DFT results

With SevenNet-0 (machine-learned potential), we obtain for a 2D form of Cd$_{2}$ZnCl$_{6}$ (remark: without LO-TO splitting) a highest optical phonon frequency at Γ of 208 cm⁻¹.
With PBE, we obtain for CaGaScN$_{2}$ (R3m) (remark: doubtful) an electron band mass of 0.91 m_e.
Calculations on Mn$_{2}$BiCl (P$\bar{6}$m2) with PBE yield a largest atomic spin magnetic moment of 4.102 Bohr magnetons.
When CoFe (phase not stated) is measured, the density is 8.3 g/cm³ (Permendur, nominal 50% Co). Calculations on CoFe (Fd$\bar{3}$m) with PBE yield a density ρ of 8.363 g/cm³, an average nearest-neighbor distance of 2.526 Å and an a of 7.144 Å.
With AM05, we obtain for Fe3Pd4Ni2Si3 (P-3m1) (remark: doubtful: the average over energy may be far from the value at the Fermi level itself, and can even change the other way) a density of states N(E) averaged over approximately E$_{F}$ ± 0.4 eV of 0.891 states/eV per atom.
Measurements on ZrH2 (I4/mmm) find a volume of 9.09 Å³/atom (diffraction). With r2SCAN, we obtain for epsilon-ZrH2 (I4/mmm) a cell volume per atom of 9.2 Å^3/atom.
Calculations on NbVO$_{5}$ (Cm) (-3.6% biaxial strain parallel to (001)) with r2SCAN yield a maximum first-shell bond length around oxygen of 2.157 Å and an out-of-plane strain ε$_{⊥}$ for the (001) orientation of 5.920 %.
Calculations on PbSrTi$_{2}$O$_{6}$ (P4/mmm) (at the lattice parameters of PbCaTi$_{2}$O$_{6}$) with PBEsol yield a hole effective mass (harmonic mean over directions) of 0.477 m_e.
Calculations on AgAl (R$\bar{3}$m) (relaxed from R$\bar{3}$m) with EAM (force field) yield a relative energy vs. the Cmmm polymorph of -11.90 meV/atom.
Calculations on InGa2P3 (I-4m2) (+2.25% biaxial strain in the (110) plane) with GFN1-xTB (tight binding) yield an E$_{strained}$ − E$_{unstrained}$ of 7.359 meV/atom and a mean in-plane normal stress in the tension-positive convention of 2.180 GPa.
With PBEsol, we obtain for AgRu (Pmma) a density of states N(E) averaged over approximately E$_{F}$ ± 0.4 eV of 0.966 states/eV per atom and an energy per atom referenced to the P$\bar{6}$m2 atomic arrangement of -27.96 meV/atom.
Calculations on Fe$_{2}$BSb (P2$_{1}$) (+0.75% biaxial strain parallel to (001)) with MACE-MPA-0 (machine-learned potential) yield a cell volume per atom of 14.0 Å^3/atom.
Calculations on ZrSiC$_{2}$ (R3m) (under uniaxial strain of +0.75% in the [0001] direction) with r2SCAN yield a lowest optical phonon frequency at Γ (imaginary shown as negative) of 143.4 cm⁻¹, a mean clamped-ion dielectric constant of 12.46 and a long-wavelength index of refraction (isotropic average) of 3.530.
With SevenNet-0 (machine-learned potential), we obtain for LiAlPb2O6 (Pmm2) a formation energy per atom of -1.33 eV/atom.
With PET-OMat-S (machine-learned potential), we obtain for AgCu4Al5 (C2/m) (+3.6% uniaxial strain along [010], other dimensions held) an E$_{strained}$ − E$_{unstrained}$ of 10.10 meV/atom and an applied uniaxial stress (σ > 0 for tension) of 5.836 GPa.
With PET-OMAD-S+D3(BJ) (machine-learned potential), we obtain for In4Se3S (P3m1) a cell volume per atom of 26.8 Å^3/atom.